First-principles data

compound	symmetry	case	expt.	method	volume [Å³ per atom]
LuMoN3	Ama2	-	-	BEEF-vdW	14
Ca$_4$Mg$_4$Si$_3$Ge	#107	+0.5% isotropic strain within the (001) plane	-	PBEsol	23
HfTa$_3$N$_4$	#12	-	-	r2SCAN	11
BeCdHgSe3	P3m1	-1% biaxial strain in the (0001) plane	-	r2SCAN	25
LuInSn2	P4/nmm	-	-	PBEsol	24
Cu$_4$Zn$_2$SiGeS$_8$	#5	-	-	MACE-MPA-0 (machine-learned potential)	19
Hg$_5$CdS$_3$Se$_3$	#156	-	-	PBEsol	27
SnBiSe$_3$	#148	-1.6% isotropic strain within the (0001) plane	-	rev-vdW-DF2	29
Ga2O3	C2/m	-	-	PBEsol	11
stannite Cu$_2$MnSnS$_4$	-	-	-	PBEsol	20
Pt$_3$Pd$_2$Cu	#164	pressure: 9 GPa	-	PBEsol	14
Si$_2$H$_8$N$_2$	#14	-	-	HSE06+D3	11
Sr$_3$RuFe$_2$O$_9$	#164	+0.5% isotropic strain within the (11$\bar{2}$0) plane	-	PBEsol	11
tetragonal perovskite SrZrO$_3$	-	-	SrZrO3 (Pnma): volume 13.79 Å³/atom (diffraction)	optB88-vdW	14
AgVF$_6$	#148	-	-	WC	15
C$_2$H$_5$F$_6$N$_2$Bi	#14	-	-	LDA	10
Sr$_6$In$_2$O	#225	[111] axis strained uniaxially by +0.5%	-	HSE06	34
VSnS$_3$Se	#46	+2% isotropic strain within the (001) plane	-	PET-OMat-S (machine-learned potential)	24
HgInGa$_4$S$_8$	#111	-	-	BEEF-vdW	25
Ir$_5$Ag	#123	-	-	PET-OMAD-S (machine-learned potential)	14
ScInS$_2$	#194	+1% isotropic strain within the (10$\bar{1}$0) plane	-	PBEsol	22
Gd$_6$CoTe$_2$	#189	-	-	MACE-MPA-0 (machine-learned potential)	27
BaAl2Sn2O8	P-3	-	-	r2SCAN	17
MgPt4Zn3	I4/mmm	+1.2% biaxial strain in the (100) plane	-	PET-OMAD-S (machine-learned potential)	14
PtIn$_2$GeO$_6$	#146	[0001] axis strained uniaxially by +3.6%	-	HISS+SOC	12
VNi$_5$As	#123	-	-	r2SCAN	12
HfMgTi2Bi2	I4mm	-	-	SevenNet-0 (machine-learned potential)	23
FePt3Pd12	P4/mmm	at 10 GPa	-	MACE-MPA-0 (machine-learned potential)	15
Ti$_4$TaC$_5$	#87	pressure: 10 GPa	-	HSE06	10
TlAlO2	Ima2	-	TlAlO2 (R-3m): volume 14.90 Å³/atom (diffraction)	r2SCAN	15
Fe$_4$Co$_3$	#139	pressure: 12 GPa	-	MEAM (force field)	11
trigonal BaSi$_2$	#164	-	volume 25.20 Å³/atom (diffraction)	PET-OMat-S (machine-learned potential)	26